Computed values

crystal; symmetry; case; experiment; method; remark; result
Sc2SeTe2; -; isolated sheet; -; PBEsol; -; mean in-plane Young's modulus of the sheet 70.95 N/m
rutile FeF2; P42/mnm; +1% uniaxial strain along [001], other dimensions held; -; PBE; -; "mean distance to the nearest neighbour 1.998 Å; shortest distance from Fe to its first shell of neighbours 1.998 Å; longest distance from Fe to its first shell of neighbours 2.160 Å"
NbCd3; Pm-3m; -; -; PBE; -; bulk modulus 93 GPa
Hf2O8SiTi; No. 119; -; -; mBJ; -; calculated band gap 5.0 eV
AgIn; No. 187; uniaxial ε_[11-20] = +2.25%, ε⊥ = 0; -; PET-MAD-S 1.6 (machine-learned potential); -; lowest optical phonon at the zone centre (negative if imaginary) 67.68 cm⁻¹
BaBr6Cs2Pb; No. 123; using the Cs2BaPbI6 cell parameters; -; PBE; -; "mean distance to the nearest neighbour 3.426 Å; mean distance from the Br site to its 2 nearest neighbours 3.296 Å"
Li5Mn5Ni2O12; No. 5; -; -; PBE+U; -; "lattice constant a 5.174 Å; lattice constant b 8.968 Å; lattice constant c 9.839 Å; β of the conventional cell 100.6 °"
HfSe8TiZr2; No. 115; -; -; r²SCAN; -; mean electron effective mass 0.18 electron masses
SmB5P; P4mm; +3.6% uniaxial strain along [001]; -; PBE; -; "density of states within about 0.2 eV of the Fermi level 1.137 states/eV per atom; spin polarisation near the Fermi level 71.22 %; largest spin moment on one atom 5.481 μB; energy relative to the unstrained cell 3.722 meV/atom; uniaxial stress, positive in tension 2.549 GPa"
bismuth niobate; No. 65; -; BiNbO4 (P-1): optical gap 3.36 eV (at an unstated temperature, by diffuse reflectance, on a polycrystal); r²SCAN; -; calculated smallest direct gap 1.680 eV
aluminum niobate; No. 65; uniaxial strain ∥ [001]: +1%; -; LDA; -; "energy relative to the unstrained cell 1.234 meV/atom; uniaxial stress, positive in tension 4.119 GPa"
Ge7Hf6Ni16; No. 225; -; -; PBE; -; net magnetic moment 0.0 μB per atom
ScPb2TaO6; Pmm2; -; -; PBEsol; -; longest distance from Sc to its first shell of neighbours 2.178 Å
Al10NbW; No. 149; -; -; revTPSS; doubtful; density of states within about 0.4 eV of the Fermi level 0.307 states/eV per atom
aluminium fluoride; No. 221; -; AlF3 (R-3c): band gap 11.0 eV (approximate value); vdW-DF-cx; -; calculated smallest direct gap 8.330 eV
HgZnS2; R3m; -; -; PBE; -; lowest optical phonon at the zone centre (negative if imaginary) 38.87 cm⁻¹